First-principles data

MACE-MPA-0 (machine-learned potential) predicts that NiCaCl₃ in Pm-3m, no. 221 has a bulk modulus of 53 GPa.
DFT-PBEsol predicts that Mg2ZnO3 in I4/mmm (+2.25% biaxial strain in the (001) plane) has a bulk modulus of 147 GPa.
PET-OMAD-S (machine-learned potential) predicts that MoPt2-type VPt2 in Immm has a bulk modulus of 261 GPa.
PET-OMAD-S (machine-learned potential) predicts that VTaTiC₂ in R3m, no. 160 has a bulk modulus of 207 GPa.
DFT-PBEsol predicts that PtS (platinum monosulfide) in P4₂/mmc, no. 131 (at 6 gigapascals) has a bulk modulus of 176 GPa.
PET-OMat-S (machine-learned potential) predicts that Al₂RuNb in I-4m2, no. 119 has a bulk modulus of 174 GPa.
PET-OMAD-S (machine-learned potential) gives VWHfC₃ in P3m1, no. 156 a bulk modulus of 289 GPa.
DFT-PBEsol predicts that TaAs₂ (tantalum diarsenide) in I4/mmm, no. 139 has a bulk modulus of 160 GPa.
DFT-PBEsol predicts that MoHf₂C₂N in I4mm, no. 107 has a bulk modulus of 291 GPa.
MACE-MPA-0 (machine-learned potential) gives NbTaN2 in P-3m1 a bulk modulus of 394 GPa.
DFT-PBEsol gives LuRu in Pm-3m a bulk modulus of 142 GPa.
DFT-PBEsol gives NbN in I41md a bulk modulus of 339 GPa. Experiment gives NbN (hexagonal epsilon-NbN, P63/mmc) a bulk modulus of 373.3 GPa (ceramic, 300 K, ultrasonic interferometry).